First-principles data

With optPBE-vdW, we obtain for trigonal ordered Sn1.5Si1.5Pb (space group No. 156) (+1% biaxial strain in the (10-10) plane) (remark: doubtful: the k-mesh, or the interpolation on it, may be too coarse; without LO-TO splitting) a top optical phonon of 292 cm-1.
With MEAM (force field), we obtain for orthorhombic VPd intermetallic (space group No. 51) (+0.75% uniaxial strain along [100]) (remark: without LO-TO splitting) a top optical phonon of 255 cm-1.
Calculations on cubic tantalum platinum nitride Ta3PtN (space group No. 221) (on the lattice of V3PtN) with r2SCAN (remark: without LO-TO splitting) yield a top optical phonon of 912 cm-1.
With optB88-vdW, we obtain for Hf2Se (space group P63/mmc) (remark: without LO-TO splitting) a top optical phonon of 204 cm-1.
Calculations on zinc-blende CuO (-1.2% uniaxial strain along [110]) with r2SCAN (remark: without LO-TO splitting) yield a top optical phonon of 323 cm-1. As measured, unstrained CuO (monoclinic tenorite, C2/c) has a highest zone-centre phonon of 633.5 cm⁻¹ (powder, in situ Raman).
Calculations on B2 CoFe (space group Pm-3m) with PET-OMat-S (machine-learned potential) (remark: without LO-TO splitting) yield a top optical phonon of 240 cm-1.
With PBEsol, we obtain for orthorhombic barium nitride BaN6 (space group No. 70) (remark: without LO-TO splitting) a top optical phonon of 2151 cm-1.
With PET-OMat-S+D3(BJ) (machine-learned potential), we obtain for monoclinic CdHg5Se2Te4 (space group No. 8) (at 2 GPa) (remark: without LO-TO splitting) a top optical phonon of 181 cm-1.
With r2SCAN, we obtain for trigonal copper zirconium phosphide Cu2ZrP2 (space group No. 164) (remark: without LO-TO splitting) a top optical phonon of 351 cm-1.
With HISS, we obtain for rock-salt InAs (-4.5% uniaxial strain along [110], other dimensions held) (remark: without LO-TO splitting) a top optical phonon of 148 cm-1. When unstrained InAs (F-43m) is measured, the highest zone-centre phonon is 217 cm⁻¹ (at room temperature, by Raman scattering).
Calculations on hexagonal hafnium sulfide Hf2S (space group No. 194) (-0.75% biaxial strain in the (0001) plane) with PBEsol (remark: without LO-TO splitting) yield a top optical phonon of 327 cm-1.
With MACE-MPA-0 (machine-learned potential), we obtain for tetragonal Y3Pt2Zn intermetallic (space group No. 123) (remark: without LO-TO splitting) a top optical phonon of 154 cm-1.
With LDA, we obtain for Ti2HgCl4 (space group C2/m) (remark: without LO-TO splitting) a top optical phonon of 425 cm-1.
Calculations on trigonal ordered Ga0.125Al0.875Sb (space group No. 156) with r2SCAN (remark: without LO-TO splitting) yield a top optical phonon of 332 cm-1.
With r2SCAN+D4, we obtain for rhombohedral Ca4N2ClI (space group No. 166) (remark: without LO-TO splitting) a top optical phonon of 496 cm-1.
With PET-OMAD-S (machine-learned potential), we obtain for rhombohedral scandium indium gallium nitride ScIn3GaN5 (space group No. 160) (remark: without LO-TO splitting) a top optical phonon of 661 cm-1.
With HSE06, we obtain for hexagonal Be3N2 (+2.4% biaxial strain in the (0001) plane) (remark: without LO-TO splitting) a top optical phonon of 1152 cm-1.
Calculations on orthorhombic W2Mo4RuRh intermetallic (space group No. 47) with PET-OMAD-S (machine-learned potential) (remark: without LO-TO splitting) yield a top optical phonon of 263 cm-1.
Calculations on orthorhombic calcium lanthanum nickel silicide CaLaNi2Si4 (space group No. 38) (+3% biaxial strain in the (100) plane, other dimensions held) with PBEsol (remark: without LO-TO splitting) yield a top optical phonon of 363 cm-1.
With r2SCAN, we obtain for rhombohedral La2Ru3Mn intermetallic (space group No. 166) (remark: without LO-TO splitting) a top optical phonon of 216 cm-1.
Calculations on orthorhombic CuSiO3 (space group No. 51) with HSE06+D3(BJ) (remark: not the ground state; without LO-TO splitting) yield a top optical phonon of 1120 cm-1.
Calculations on CsInBr3 (space group Imm2) (-4.5% biaxial strain in the (001) plane, other dimensions held) with r2SCAN (remark: without LO-TO splitting) yield a top optical phonon of 238 cm-1.
With HSE06+D3(BJ), we obtain for orthorhombic chromium iridium sulfide CrIrS (space group No. 63) (remark: without LO-TO splitting) a top optical phonon of 396 cm-1.
Calculations on tetragonal ordered Cd0.2Mg0.8O (space group No. 119) with r2SCAN (remark: without LO-TO splitting) yield a top optical phonon of 659 cm-1.